DFT results

We ran rVV10 on AsFCl2 (space group Cm) (external pressure of 6 GPa) and found that its longest distance from Cl to its first shell of neighbours is 2.280 Å and its change in volume is -20.91 %.

We ran r2SCAN on Ta4Mo (space group R-3m) (+2.25% [11-20] uniaxial strain) and found that its volume is 17.6 Å³/atom.

We ran HSE06 on In3BSb4 (space group I-42m) and found that its theoretical band gap is 0.50 eV.

We ran optB88-vdW on Sb2Se3 (space group P-3m1) and found that its volume is 29.1 Å³/atom. Experimentally, Sb2Se3 (Pnma) has a volume of 27.09 Å³/atom (diffraction).

We ran CAM-B3LYP on Sr3Ti2SnO9 (space group P-3m1) and found that its volume is 12.3 Å³/atom.

When TiS2 (space group P42/mnm) (at 4 GPa) is calculated with HISS, the volume is 18.6 Å³/atom. In experiments on TiS2 (C2/m) at ambient pressure, the volume is 39.12 Å³/atom (diffraction).

We ran r2SCAN on Sr2LaTaO6 (space group C2/m) and found that its mean electronic relative permittivity is 4.100 and its long-wavelength refractive index (mean over directions) is 2.025.

We ran HSE06 on Ti6IrBi (space group Pm-3) and found that its theoretical band gap is 0.00 eV.

We ran AM05 on YV2Ga2 (space group I4/mmm) (at 15 GPa) and found that its volume is 15.3 Å³/atom.

When AsSI (space group C2/m) is calculated with vdW-DF3-opt2, the hole mass (harmonic mean over directions) is 0.488 m_e.

We ran r2SCAN on Mg3Te2S (space group Cc) and found that its lattice constant a is 7.576 Å, its lattice constant b is 13.15 Å, its lattice constant c is 7.542 Å, its density is 3.369 g/cm³, its mean distance to the nearest neighbour is 2.578 Å and its β of the conventional cell is 109.1 °.

We ran PET-OMAD-S (machine-learned potential) on Al2B4N5As (space group R3) and found that its bulk modulus is 201 GPa.

When Bi2O2Se (space group I4/mmm) is calculated with PBEsol, the lowest optical phonon at the zone centre (negative if imaginary) is 52.67 cm⁻¹.

We ran PBEsol on CaZnAsH (space group R-3m) (remark: without LO-TO splitting) and found that its top optical phonon is 1297 cm-1.

When HfPdGa2 (space group P4/mmm) is calculated with r2SCAN, the lowest optical phonon at the zone centre (negative if imaginary) is 97.59 cm⁻¹, the resistivity from phonons at 300 K (in the basal plane) is 18.85 μΩ cm, the resistivity from phonons at 300 K (along c) is 23.00 μΩ cm, the electron-phonon coupling constant λ is 0.546 and the electrons' mean free path at 300 K is 5.805 nm.

When CaAl2Te4 (space group Cccm) is calculated with PET-OMat-S (machine-learned potential), the energy of formation is -0.78 eV/atom.